First-principles data

## HfTiN2 [P-6m2]
DFT-LDA results
electronic density of states near the Fermi level (within about 0.2 eV): 0.280 states/eV per atom

## tetragonal FNiPSn [P4/mmm, No. 123], P = 12 GPa
TPSS results
electronic density of states near the Fermi level (within about 0.2 eV): 0.813 states/eV per atom
average electron speed at the Fermi level: 2.627 10⁵ m/s
spin polarization P close to the Fermi level: -78.41 %
maximum spin magnetic moment on a single atom: 0.663 μB

## tetragonal CuTa [P4/mmm, No. 123]
GGA-PBE results
electronic density of states near the Fermi level (within about 0.2 eV): 0.894 states/eV per atom
isotropic shear modulus μ (Hill approximation): 53.86 GPa
polycrystalline Young's modulus (Hill): 146.6 GPa
C11: 234.9 GPa
C12: 160.0 GPa
C13: 140.1 GPa

## rhombohedral CMoNTi [R3m, No. 160]
r²SCAN results
electronic density of states near the Fermi level (within about 0.2 eV): 0.370 states/eV per atom
average electron speed at the Fermi level: 5.414 10⁵ m/s

## hexagonal ordered Ta0.5Nb0.5Te2 [P-6m2, No. 187], P = 4 GPa
rev-vdW-DF2 results
electronic density of states near the Fermi level (within about 0.2 eV): 0.972 states/eV per atom

## tetragonal HfTe8W [P422, No. 89], (001) plane strained biaxially by -2.25%
GGA-PBE results
electronic density of states near the Fermi level (within about 0.2 eV): 0.288 states/eV per atom
strain energy Es: 9.334 meV per atom
average in-plane stress (σxx + σyy)/2 (tensile > 0): -2.323 GPa

## orthorhombic Fe5Ni3 [Cmmm, No. 65], (100) plane strained biaxially by +1.2%
DFT-LDA results
remark: doubtful
electronic density of states near the Fermi level (within about 0.2 eV): 1.331 states/eV per atom
spin polarization P close to the Fermi level: 16.92 %
maximum spin magnetic moment on a single atom: 1.890 μB
strain energy Es: 4.415 meV per atom
average in-plane stress (σxx + σyy)/2 (tensile > 0): 6.126 GPa

## rhombohedral BrNNaTi [R3m, No. 160]
r²SCAN results
remark: doubtful
electronic density of states near the Fermi level (within about 0.2 eV): 0.192 states/eV per atom
spin polarization P close to the Fermi level: 93.18 %

## rhombohedral AsGaInN [R3m, No. 160]
PBE+D3(BJ) results
electronic density of states near the Fermi level (within about 0.2 eV): 0.300 states/eV per atom

## rhombohedral AsCd2Cl [R-3m, No. 166], P = 4 GPa
PBE+D3(BJ) results
electronic density of states near the Fermi level (within about 0.2 eV): 0.202 states/eV per atom
average electron speed at the Fermi level: 6.010 10⁵ m/s

## orthorhombic Co4Nb2TaTi [Amm2, No. 38], uniaxial strain ε = +1.6% along [001]
GGA-PBE results
electronic density of states near the Fermi level (within about 0.2 eV): 0.934 states/eV per atom

## monoclinic CoGeNiSi [P2_1, No. 4], (001) plane strained biaxially by -1%
revPBE results
electronic density of states near the Fermi level (within about 0.2 eV): 0.453 states/eV per atom

## AlB2-type chromium diboride, P = 4 GPa
GGA-PBE results
electronic density of states near the Fermi level (within about 0.2 eV): 0.735 states/eV per atom
average electron speed at the Fermi level: 2.952 10⁵ m/s
spin polarization P close to the Fermi level: 43.21 %
maximum spin magnetic moment on a single atom: 1.016 μB
direction-averaged Drude plasma frequency: 5.630 eV
intraband plasma energy for polarisation parallel to the basal plane: 5.229 eV
measured: CrB2 (hexagonal C32 (AlB2-type), P6/mmm) at ambient pressure: ordered moment 0.5 μB (single crystal, for Cr, neutron scattering)

## beta-iron monoboride [Pnma, No. 62], (001) plane strained biaxially by -1%
revPBE results
electronic density of states near the Fermi level (within about 0.2 eV): 0.800 states/eV per atom
spin polarization P close to the Fermi level: -63.22 %
maximum spin magnetic moment on a single atom: 1.263 μB
measured: unstrained FeB (Pnma): ordered moment 1.1 μB (for Fe, 4 K, magnetisation)

## tetragonal InNa3 [I4/mmm, No. 139], P = 4 GPa
GGA-PBEsol results
electronic density of states near the Fermi level (within about 0.2 eV): 0.476 states/eV per atom
average electron speed at the Fermi level: 6.265 10⁵ m/s

## PtPdNi2Ge4 [Pm]
revPBE results
electronic density of states near the Fermi level (within about 0.2 eV): 0.362 states/eV per atom

## monoclinic IrPd2PtSi4 [Pm, No. 6]
GGA-PBE results
remark: doubtful: the k-mesh, or the interpolation on it, may be too coarse
electronic density of states near the Fermi level (within about 0.2 eV): 0.261 states/eV per atom

## BaYMn2O5 [P4/mmm], -2.4% uniaxial strain along [001]
GGA-PBEsol results
remark: not the ground state
electronic density of states near the Fermi level (within about 0.2 eV): 0.299 states/eV per atom
spin polarization P close to the Fermi level: -3.24 %
maximum spin magnetic moment on a single atom: 3.308 μB
strain energy Es: 1.243 meV per atom
tension-positive uniaxial stress: -2.255 GPa
measured: unstrained BaYMn2O5 (P4/nmm): ordered moment 2.91 μB (for Mn, powder neutron diffraction)

## ZrVC2 [R-3m]
GGA-PBE results
electronic density of states near the Fermi level (within about 0.2 eV): 0.458 states/eV per atom
average electron speed at the Fermi level: 3.918 10⁵ m/s

## rock-salt lanthanum monotelluride, (110) plane strained biaxially by -1.5%
WC results
electronic density of states near the Fermi level (within about 0.2 eV): 0.646 states/eV per atom
average electron speed at the Fermi level: 6.898 10⁵ m/s
strain energy Es: 4.344 meV per atom
average in-plane stress (σxx + σyy)/2 (tensile > 0): -1.575 GPa

## cubic TiSi2 (titanium disilicide) [Fm-3m, No. 225]
GGA-PBEsol results
electronic density of states near the Fermi level (within about 0.2 eV): 1.078 states/eV per atom
average electron speed at the Fermi level: 3.508 10⁵ m/s

## cubic scandium nitride
GGA-PBEsol results
electronic density of states near the Fermi level (within about 0.2 eV): 0.030 states/eV per atom
isotropic shear modulus μ (Hill approximation): 167.8 GPa
polycrystalline Young's modulus (Hill): 398.4 GPa
C11: 428.1 GPa
C12: 104.7 GPa
C44: 171.9 GPa

## Ag [Fm-3m], at 4.5 GPa
PBE+D3(BJ) results
electronic density of states near the Fermi level (within about 0.2 eV): 0.257 states/eV per atom
average electron speed at the Fermi level: 14.37 10⁵ m/s
direction-averaged Drude plasma frequency: 9.349 eV
directionally averaged resistivity–mean free path product: 8.207 10⁻¹⁶ Ω m²
measured: Ag (Fm-3m) at ambient pressure: plasma energy 9.1 eV (Drude model parameter)

## CoFe [P2/c]
GGA-PBEsol results
electronic density of states near the Fermi level (within about 0.2 eV): 0.940 states/eV per atom
spin polarization P close to the Fermi level: -63.64 %
maximum spin magnetic moment on a single atom: 2.595 μB
measured: CoFe (Pm-3m): ordered moment 2.9 μB (for Fe, ordered alloy, neutron diffraction and magnetometer)